{"compound": "theta-Al₂O₃", "method": "mBJ", "directionally averaged hole effective mass (harmonic mean) [m_e]": 4.133}
{"compound": "orthorhombic ordered Ta₀.₇₅Nb₀.₂₅", "space_group": "Cmcm", "system": "[001]–[100] shear strain: +1.12%", "method": "mBEEF", "calculated bandgap energy [eV]": 0.00}
{"compound": "HfTi2Te6", "space_group": "P-31m", "system": "P-31m order with 33% unlike pairs", "method": "r2SCAN+D3(BJ)", "formation energy per atom [eV per atom]": -0.88}
{"compound": "rhombohedral ZrBaN₂", "space_group": "R3̄m", "method": "BEEF-vdW", "calculated bandgap energy [eV]": 0.00, "experiment": "ZrBaN2 (P4/nmm): band gap = 1.97 eV (polycrystal, optical absorption edge)"}
{"compound": "C5H9NO3S", "space_group": "P1", "system": "at 1.5 GPa", "method": "HSE06+D3(BJ)", "remark": "without LO-TO splitting", "highest phonon wavenumber at q = 0 (without LO–TO splitting) [cm-1]": 3526, "experiment": "C5H9NO3S (P1) at ambient pressure: highest zone-centre phonon = 3390 cm⁻¹ (FTIR)"}
{"compound": "monoclinic SnZnS", "space_group": "P2₁/m", "system": "lattice fixed to that of HgSnS", "method": "PBEsol", "N(E) within ~0.2 eV of E_F [states/eV per atom]": 0.245}
{"compound": "hexagonal TiSc₂O", "space_group": "P6₃/mmc", "system": "(0001) biaxial strain, ε = +1%", "method": "BEEF-vdW", "volume [A^3/atom]": 16.4}
{"compound": "tetragonal NbTlNa₂O₄", "space_group": "I4̄2m", "system": "(110) biaxial strain, ε = +1%", "method": "HSE06", "calculated minimum direct energy gap [eV]": 4.716, "directionally averaged hole effective mass (harmonic mean) [m_e]": 2.264}
{"compound": "tetragonal Mn₂LaBaS₅", "space_group": "P4/mmm", "system": "(001) biaxial strain, ε = -0.75%", "method": "HSE06", "net magnetic moment μ [μB/atom]": 1.00}
{"compound": "trigonal Al₄Ga₄Te₃SeS₄", "space_group": "P3m1", "system": "uniaxial strain ∥ [112̄0]: -1.5%", "method": "HSE06+D3", "remark": "doubtful", "directionally averaged hole effective mass (harmonic mean) [m_e]": 0.283}
{"compound": "Zr2Te", "space_group": "Cmcm", "system": "+1.5% biaxial strain in the (010) plane", "method": "r2SCAN+SOC", "N(E) within ~0.2 eV of E_F [states/eV per atom]": 0.603}
{"compound": "trigonal SnTi₂HfS₈", "space_group": "P3m1", "method": "SCAN+rVV10", "CBM effective mass [m_e]": 1.03}
{"compound": "B1 MgTe", "system": "uniaxial strain ∥ [001]: -0.5%", "method": "HSE06", "threshold energy for strong absorption (10 per micrometer) [eV]": 3.180, "spectral reflectance at 589 nm [%]": 25.07, "optical constant n at 589 nm": 3.006, "extinction coefficient κ (λ = 589 nm)": 0.000, "optical constant n at 193 nm": 2.011, "extinction coefficient κ (λ = 193 nm)": 2.719}
{"compound": "monoclinic Al₄Ga₂N₃As₃", "space_group": "Cm", "system": "under uniaxial strain of +2% in the [010] direction, other dimensions fixed", "method": "r2SCAN", "N(E) within ~0.4 eV of E_F [states/eV per atom]": 0.064, "E(ε) − E(0) [meV per atom]": 3.392, "axial stress under uniaxial loading (tensile positive) [GPa]": 3.466}
{"compound": "orthorhombic NbTa₂Ti₃Ge₄", "space_group": "Amm2", "system": "(001) biaxial strain, ε = -2%", "method": "r2SCAN", "volume [A^3/atom]": 15.8}
{"compound": "tetragonal TiRb₂ClBr₅", "space_group": "I4mm", "method": "PBEsol", "remark": "doubtful", "CBM effective mass [m_e]": 1.64}